First-principles data

chalcopyrite ZnSiP₂ [No. 122] by RPBE → elastic stiffness coefficient c33 126 GPa, elastic stiffness coefficient c44 67.5 GPa, elastic stiffness coefficient c66 64.8 GPa
spinel CdIn₂S₄ by r2SCANh → volume 23.1 Å3/atom; vs experiment: volume = 22.48 Å³/atom (diffraction)
cochromite (CoCr₂O₄) by r2SCANh → spin moment of cobalt 2.47 μB, spin moment of chromium 2.45 μB
LuNiC₂ [No. 38] by vdW-DF3-opt2 → a 3.436 angstrom, lattice parameter b 4.470 angstrom, cell parameter along the c axis 5.934 angstrom; vs experiment: a = 3.45, b = 4.479, c = 5.986 Å (295 K, powder X-ray diffraction, on the paper's own axes)
rhombohedral Bi2Te3 [R-3m] by revPBE+D3 → calculated band-gap energy 0.28 eV; vs experiment: band gap = 0.14 eV (300 K, optical absorption)
Heusler Ru₂MnSi by revTPSS → a 5.853 angstrom; vs experiment: a = 5.887 Å (powder)
Th3P4-type La₃S₄ by PBE+D3 → orientation-averaged shear modulus G 35.8 GPa, tensile modulus (isotropic) 93.7 GPa, polycrystalline Poisson's ratio ν 0.311, elastic stiffness coefficient c11 132 GPa, elastic stiffness coefficient c12 57.7 GPa, elastic stiffness coefficient c13 57.7 GPa
AgIO3 [Pca21], on the r2SCAN+rVV10 structure by HSE06 hybrid DFT → calculated min. direct gap 3.90 eV; vs experiment: band gap = 3.4 eV (approximate value)